Simulation summary

Al2ScN3 (I-4m2) by DFT (LDA) (remark: without LO-TO splitting) → top optical phonon 763 cm⁻¹
Zr2TaWN2 (P4mm) by PET-OMat-S (machine-learned potential) (remark: without LO-TO splitting) → top optical phonon 504 cm⁻¹
NaCl, (001) in-plane biaxial strain of -1.5% by DFT-r2SCAN (remark: without LO-TO splitting) → top optical phonon 202 cm⁻¹ [experimental value: NaCl (Fm-3m): highest zone-centre phonon 164 cm⁻¹ (film, far-infrared transmission)]
RuSe2 (Pa-3) by PET-OMAD-S (machine-learned potential) (remark: without LO-TO splitting) → top optical phonon 271 cm⁻¹
rock-salt TiC, strained +3.38% in shear between [110] and [001] by GFN1-xTB (tight binding) (remark: without LO-TO splitting) → top optical phonon 383 cm⁻¹
MoTiN (I41md) by DFT-PBEsol (remark: without LO-TO splitting) → top optical phonon 637 cm⁻¹
rutile-type IrO2 by PET-OMAD-S (machine-learned potential) (remark: without LO-TO splitting) → top optical phonon 774 cm⁻¹ [experimental value: highest zone-centre phonon 752 cm⁻¹ (rutile, Raman scattering)]
B3 BeSe, at p = 12 GPa by DFT (LDA) (remark: without LO-TO splitting) → top optical phonon 606 cm⁻¹ [experimental value: BeSe (F-43m): highest zone-centre phonon 501 cm⁻¹ (film, Raman scattering)]
ZnOsO4 (P2/c) by MACE-MPA-0 (machine-learned potential) (remark: without LO-TO splitting) → top optical phonon 739 cm⁻¹
InBNAs (R3m) by PET-OMAD-S (machine-learned potential) (remark: without LO-TO splitting) → top optical phonon 950 cm⁻¹
PbAs2O6 (P-31m) by DFT-PBEsol (remark: without LO-TO splitting) → top optical phonon 713 cm⁻¹
HgCdSeTe (Pmm2) by DFT-PBEsol (remark: without LO-TO splitting) → top optical phonon 171 cm⁻¹
InTi2B (P63/mmc) by DFT-r2SCAN (remark: without LO-TO splitting) → top optical phonon 602 cm⁻¹
Zn2SSe (P3m1), +1.6% biaxial strain in the (0001) plane by Stillinger-Weber (force field) (remark: without LO-TO splitting) → top optical phonon 437 cm⁻¹
anti-La2O3-type Mg3Sb2, uniaxial [11-20] strain of -1.5% by PET-MAD-S 1.6+D3(BJ) (machine-learned potential) (remark: without LO-TO splitting) → top optical phonon 256 cm⁻¹
zinc-blende AlP (F-43m), -1.6% biaxial strain in the (110) plane by DFT-PBEsol (remark: without LO-TO splitting) → top optical phonon 448 cm⁻¹ [experimental value: unstrained AlP (F-43m): zone-centre TO phonon 13.2 THz]
SiC (P3m1), uniaxial [1-100] strain of +2% by DFT-PBEsol (remark: without LO-TO splitting) → top optical phonon 904 cm⁻¹ [experimental value: unstrained SiC (3-layer polytype, F-43m): highest zone-centre phonon 795 cm⁻¹ (Raman)]
GaBNAs (P-6m2) by PET-OMAD-S+D3(BJ) (machine-learned potential) (remark: without LO-TO splitting) → top optical phonon 917 cm⁻¹
HfTiN2 (P-6m2) by DFT-PBEsol (remark: without LO-TO splitting) → top optical phonon 688 cm⁻¹
rock-salt LaS by DFT-PBE (remark: without LO-TO splitting) → top optical phonon 251 cm⁻¹
Al6La (Pm-3m) by DFT-PBEsol (remark: without LO-TO splitting) → top optical phonon 586 cm⁻¹
B2 HgCa by DFT-PBEsol (remark: without LO-TO splitting) → top optical phonon 133 cm⁻¹
B1 YSe by DFT-r2SCAN (remark: without LO-TO splitting) → top optical phonon 207 cm⁻¹
Al2AsP (P3m1) by DFT-PBEsol (remark: without LO-TO splitting) → top optical phonon 412 cm⁻¹